When AlInSc$_{2}$N$_{4}$ [R$\bar{3}$m] is calculated with PBE, the computed bandgap is 1.38 eV.
When Nb$_{4}$Ta$_{2}$O$_{15}$ [Cm] is calculated with r²SCAN (remark: doubtful), the conduction-band effective mass is 1.31 m0.
We ran PET-OMAD-S (machine-learned potential) on Rh$_{4}$CuZnO$_{8}$ [F$\bar{4}$3m] (-3.6% (111) biaxial strain) and found that its cell volume per atom is 10.6 Å³/atom.
We ran r²SCAN on Hg$_{4}$CdTe$_{5}$ [Imm2] and found that its unit-cell parameter a is 4.658 Å, its lattice constant b is 23.25 Å, its c-axis lattice parameter is 6.561 Å, its calculated density is 7.258 g/cm3 and its mean NN distance is 2.844 Å.
When PbSi2Ge3 [P3m1] (+2.25% biaxial strain in the (0001) plane, other dimensions held) is calculated with PBE, the mean density of states in a window of roughly ±0.2 eV centred on E$_{F}$ is 0.136 states/eV per atom, the energy difference ΔE with respect to the unstrained lattice is 9.988 meV atom⁻¹ and the mean in-plane normal stress in the tension-positive convention is 2.673 GPa.
When AlIn$_{2}$N$_{2}$Sb [P3m1] is calculated with PBEsol, the computed bandgap is 0.00 eV.
We ran PET-MAD-S 1.6+D3(BJ) (machine-learned potential) on SrCaZrTiO6 [I-4] (+2% uniaxial strain along [100]) and found that its energy difference ΔE with respect to the unstrained lattice is 3.299 meV atom⁻¹ and its axial stress under uniaxial loading (tensile positive) is 4.244 GPa.
When NiAs-type CrTe [P63/mmc] (spins ferromagnetic) is calculated with PBEsol, the cell volume per atom is 21.5 Å³/atom. Experiment gives CrTe (P63/mmc) a volume of 21.31 Å³/atom (diffraction).
We ran LDA on shandite Sn$_{2}$Ni$_{3}$S$_{2}$ and found that its heat of formation is -0.52 eV atom⁻¹.
When In$_{2}$GaBSb$_{4}$ [Pm] is calculated with PET-OMat-S (machine-learned potential), the heat of formation is 0.16 eV atom⁻¹.
We ran PBE on Sn$_{2}$Pb$_{3}$Rh$_{3}$Cr [Fmmm] and found that its unit-cell parameter a is 5.820 Å, its lattice constant b is 9.741 Å and its c-axis lattice parameter is 26.85 Å.
When TiSiO$_{4}$ [F$\bar{4}$3m] (at p = 1.5 GPa) is calculated with PET-OMat-S (machine-learned potential), the cell volume per atom is 20.7 Å³/atom.
We ran PBEsol on Zn$_{13}$Li [Fm$\bar{3}$c] and found that its computed bandgap is 0.00 eV.
We ran PBE on spinel Ni$_{2}$MnO$_{4}$ (remark: not the ground state; doubtful: the cells may be in different spin or electronic states, so their differences needn't come from the stated change) and found that its heat of formation is -0.97 eV atom⁻¹.
When GaScO$_{3}$ [C2/m] (+1.2% (010) biaxial strain) is calculated with PBE, the maximum distance from Ga to its first-shell neighbors is 1.899 Å and the out-of-plane strain normal to (010) is -0.673 %.
When Zr$_{2}$SnBaO$_{6}$ [Pmm2] ((001) plane strained biaxially by +1%, remaining dimensions unchanged) is calculated with PBEsol, the conduction-band effective mass is 0.81 m0.
We ran PBEsol on HgZnSTe [Pmm2] (under +4.5% shear between [100] and [001]) and found that its mean NN distance is 2.491 Å, its minimum first-shell distance around S is 2.391 Å and its maximum distance from S to its first-shell neighbors is 2.574 Å.
When In$_{2}$RuLi [Fm$\bar{3}$m] is calculated with SevenNet-l3i5 (machine-learned potential), the cell volume per atom is 17.4 Å³/atom. In experiments on In2RuLi (Fm-3m), the volume is 16.69 Å³/atom (diffraction).
When MgZnGe2O6 [R3] is calculated with rigid-ion Morse (force field), the cell volume per atom is 9.8 Å³/atom.
When SnHfS$_{4}$ [P3m1] (under +1.5% shear between [1$\bar{1}$00] and [11$\bar{2}$0]) is calculated with GLLB-SC (remark: doubtful), the conduction-band effective mass is 0.59 m0.
When c-ZrO$_{2}$ is calculated with GW (G0W0 from PBE), the computed smallest direct gap is 5.263 eV. Experiment gives ZrO2 (monoclinic, P21/c) a smallest direct gap of 5.3 eV (electron energy loss spectroscopy).
When SnSi3O8 [P3] is calculated with SevenNet-0+D3(BJ) (machine-learned potential), the heat of formation is -2.46 eV atom⁻¹.
When Li2CuNbO4 [P-6m2] is calculated with MACE-MPA-0 (machine-learned potential), the heat of formation is -1.79 eV atom⁻¹.
We ran LDA on GeSc4Te7 [P-3m1] and found that its C$_{33}$ is 54.48 GPa, its C$_{44}$ is 16.60 GPa and its ν$_{VRH}$ is 0.243.